Simulation summary

Calculations on SiC in Pmm2 (biaxially strained by +2.4% in the (010) plane) with DFT-PBE yield a mean atomic volume of 11.1 Å³/atom. As measured, unstrained SiC (R3m) has a volume of 10.33 Å³/atom (diffraction).